Calculated properties

Within r2SCAN+rVV10, a freestanding sheet of SnPtS4 (space group C2/m) (layer count 2) is found to have a valence band maximum below the vacuum level of 6.32 eV.
As substituting for Ge in Ni4GeSi3 (space group R3) (1 in 4) was studied in r²SCAN, where its D(E) averaged from about 0.4 eV below to about 0.4 eV above EF equals 0.359 states/eV per atom.
CdGa2O4 spinel was studied in MACE-MPA-0 (machine-learned potential), where its atomic volume equals 11.9 Å³ per atom.
Within PBEsol+D3(BJ), InGaSeS (space group P3m1) (remark: doubtful: it includes the strain energy of another functional's geometry) is found to have an E_mix (ref. In2SeS and Ga2SeS, both P-6m2) of 26.91 meV atom⁻¹.
the (001) CaO surface (14.2 Å thick layer) was studied in MACE-MPA-0+D3(BJ) (machine-learned potential), where its E_surf equals 1.03 J/m^2. Experiment gives CaO (Fm-3m) a mean surface energy of 1.31 J/m² (296 K, total surface energy, heat of solution).
Within DFT-LDA, a (10-10) film of CdSe (about 11 Å thick, with S for the outermost Se) is found to have a valence band maximum below the vacuum level of 5.97 eV.
Within r²SCAN, Cu(Pd) in Ba2Pd4BiAs3 (space group I4mm) (dopant: Cu, 25%) is found to have a unit cell dimension a of 6.143 Å, a length of lattice vector c of 12.44 Å, a ⟨dNN⟩ (dopant site, 4-fold coordination) of 2.541 Å and an atomic volume change ΔΩ/Ω0 of -1.386 %.
A freestanding sheet of InS (space group P6_3/mmc) (1-layer slab) was studied in rev-vdW-DF2, where its calculated energy band gap equals 1.76 eV. As measured, bulk InS (orthorhombic, Pnnm) has a band gap of 2.11 eV (single crystal, 10 K, optical absorption).
Within PBE+D3(BJ), the (11-20) surface of GaInN2 (space group R-3m) (6.3 Å film) (remark: doubtful: it includes the strain energy of another functional's geometry) is found to have an E_surf of 1.74 J/m^2.
The (10-10) surface of 2H-SiC (space group P63mc) (10.6 Å film, hydrogen-capped) was studied in DFT-LDA, where its valence band maximum below the vacuum level equals 5.13 eV.
Within GGA-PBE, neutral As(i) in CuPt-ordered GaP0.5As0.5 (28-atom host supercell) is found to have a maximum atomic displacement in the host lattice of 1.033 Å.
Within GGA-PBEsol, the (010) YSc2In2N5 surface (space group Immm) (7.0 Å thick layer) is found to have a ⟨dNN⟩ of 2.256 Å, a slab thickness d between the centres of the outermost atoms of 4.828 Å and a separation of the closest pair of atoms of 2.170 Å.
Within GGA-PBEsol, neutral C(i) in rhombohedral Sb (space group R-3m) (32-atom host supercell) is found to have a D(E) averaged from about 0.4 eV below to about 0.4 eV above EF of 0.316 states/eV per atom.
Within revPBE+D3(BJ), inverse perovskite Ba3PbO (space group Pm-3m) is found to have an atomic volume of 33.8 Å³ per atom. When it is measured, the volume is 32.54 Å³/atom (diffraction).
Within r²SCAN, the (111) Cu3Au-type VPt3 surface (6.8 Å thick layer) is found to have a magnetic moment per atom of 0.34 μB per atom.
Neutral Li(i) in AlN (36-atom simulation cell, Al-rich chemical potentials) was studied in GGA-PBEsol (remark: doubtful: it includes the strain energy of another functional's geometry), where its ΔEf equals 3.69 eV.
CoPtSi4 (space group R-3m) was studied in GGA-PBE, where its D(E) averaged from about 0.4 eV below to about 0.4 eV above EF equals 0.214 states/eV per atom.
As(Se) (site 2 of 2) in Cd3S2Se (space group P3m1) (dopant: As, 25%) was studied in GGA-PBEsol, where its calculated energy separation between the highest filled and lowest empty states equals 0.000 eV.
The (010) surface of CoNiB (space group Ima2) (7.4 Å film) was studied in GGA-PBEsol, where its ⟨dNN⟩ equals 1.991 Å, its slab thickness d between the centres of the outermost atoms equals 6.390 Å and its separation of the closest pair of atoms equals 1.913 Å.
SnPb2S3 (space group Immm) was studied in GGA-PBEsol, where its atomic volume equals 24.9 Å³ per atom.
Within DFT-LDA, Ge(Si) (10-fold site) in CoNiSi4 (space group R-3m) (1 in every 16 substituted) (remark: doubtful: it includes the strain energy of another functional's geometry) is found to have an energy of substitution of 0.78 eV.
The (11-20) surface of Mg2PCl (space group P-6m2) (6.7 Å film) was studied in DFT-LDA, where its electron affinity equals 3.81 eV.
Al3Ga2P4Sb (space group Cm) was studied in GGA-PBE, where its orientationally averaged effective hole mass (harmonic average) equals 0.330 m0 and its E_mix (ref. Ga5P4Sb and Al5P4Sb, both Imm2) equals 8.982 meV atom⁻¹.
The (001) surface of PdSi (space group P213) (7.3 Å film) was studied in GGA-PBE, where its ⟨dNN⟩ equals 2.477 Å, its slab thickness d between the centres of the outermost atoms equals 5.554 Å and its separation of the closest pair of atoms equals 2.425 Å.
the (100) Mg2CdHg2S5 surface (space group I-4m2) (8.2 Å thick layer) was studied in DFT-LDA (remark: doubtful: the cells may differ in a second way, such as a distortion that only some of them made, so their differences needn't come from the stated change), where its slab thickness d between the centres of the outermost atoms equals 7.440 Å.
CuGaAsCl (space group Cc) was studied in GGA-PBE (remark: doubtful: the gap is so narrow that the bands may be inverted), where its orientationally averaged effective hole mass (harmonic average) equals 0.264 m0.
the (010) SiO2 surface (space group Cc) (8.8 Å thick layer) was studied in PBE+D3(BJ) (remark: doubtful: it includes the strain energy of another functional's geometry), where its E_surf equals 1.78 J/m^2. When SiO2 (amorphous) is measured, the mean surface energy is 0.26 J/m² (siloxane (Si-O-Si) surface).
Within PBE0@PBE, ordered InSe0.75S0.25 (space group P3m1) is found to have a calculated largest spacing between adjacent energy levels near the Fermi level of 1.749 eV and a calculated energy separation between the highest filled and lowest empty states of 1.749 eV.
A sheet of Ga3SeS2 (space group C2/m) (1 layer) was studied in PBE+D3(BJ), where its ⟨dNN⟩ equals 2.369 Å, its vertical distance between the top and bottom atoms equals 4.921 Å, its unit cell dimension a equals 3.665 Å and its unit cell dimension b equals 19.00 Å.
the (11-20) Al3As2Sb surface (space group P3m1) (8.3 Å thick layer) was studied in r²SCAN, where its electron affinity equals 4.12 eV.
The (001) surface of CdO (space group Fm-3m) (9.4 Å film) was studied in DFT-LDA, where its E_surf equals 0.85 J/m^2. In the lab, CdO (Fm-3m) shows a mean surface energy of 0.5 J/m² (rough surface enthalpy from heat of dissolution of powder, heat of solution calorimetry).
Within PET-OMat-S (machine-learned potential), the (001) Ni surface (8.7 Å thick layer) is found to have an E_surf of 2.44 J/m^2. Experimentally, Ni (Fm-3m) has a mean surface energy of 1.9 J/m² (solid-vapour, near melting point).